DFT results

optB86b-vdW gives WNb2ReS8 [P-6m2] a density of electronic states g(E) within roughly 0.4 eV on either side of the Fermi level of 0.525 states/eV per atom.
DFT-PBE predicts that Al4PAs2Sb [P3m1] (remark: without LO-TO splitting) has a highest-frequency Γ mode without LO–TO splitting of 421 cm^-1.
GW (G₀W₀@PBE) predicts that WMoSe2Te2 [P3m1, No. 156] (remark: doubtful) has a theoretical energy gap of 0.98 eV.
DFT-r2SCAN predicts that ScCu2AlO4 [C2/m] has a theoretical energy gap of 2.33 eV.
In experiments on unstrained CsPbF3 (Pm-3m), the volume is 21.77 Å³/atom (diffraction). WC gives cubic CsPbF3 [Pm-3m] (-2% biaxial strain in the (001) plane) a volume per atom of 21.9 Å³ per atom.
In the lab, unstrained SrTe (Fm-3m) shows a smallest direct gap of 3.6 eV (optical spectroscopy). GW (G₀W₀@PBE) predicts that rock salt strontium telluride [Fm-3m, No. 225] (-2.4% uniaxial strain along [001]) has a theoretical E_g (direct) of 3.640 eV.
MACE-MPA-0 (machine-learned potential) predicts that Fe3Rh3AsP2 [Pm, No. 6] (+2.25% uniaxial strain along [010]) has a volume per atom of 13.1 Å³ per atom.
Experimentally, HgTe (zincblende, F-43m) has a bulk modulus of 43 GPa. DFT-PBEsol gives rock salt mercury telluride [Fm-3m, No. 225] (started as rocksalt) a compression modulus of 60 GPa.
HSE06@PBE gives molybdenum disulfide (MoS2) [R3m, No. 160] (on the lattice of MoSe2) a theoretical E_g (direct) of 1.903 eV.
MACE-MPA-0 (machine-learned potential) gives Cs3Cl2I [P-6m2, No. 187] a volume per atom of 48.3 Å³ per atom.
PET-OMAD-S (machine-learned potential) gives pyrochlore cadmium osmate (-1% uniaxial strain along [111]) a volume per atom of 11.8 Å³ per atom.
DFT-PBEsol gives RhPtCo3Al10 [Pm, No. 6] (+0.75% biaxial strain in the (001) plane) a longest Co–neighbour distance in the first coordination sphere of 2.696 Å and a (001) out-of-plane strain of -0.501 %.